RbCuNpS3 (Cmcm): calculated and measured properties

Volume
- calculated, r2SCAN: 25.03 Å³/atom
- calculated, PBEsol: 23.62 Å³/atom
- calculated, MACE-MPA-0 (machine-learned potential): 25.59 Å³/atom
- measured: 24.26 Å³/atom (100 K, diffraction)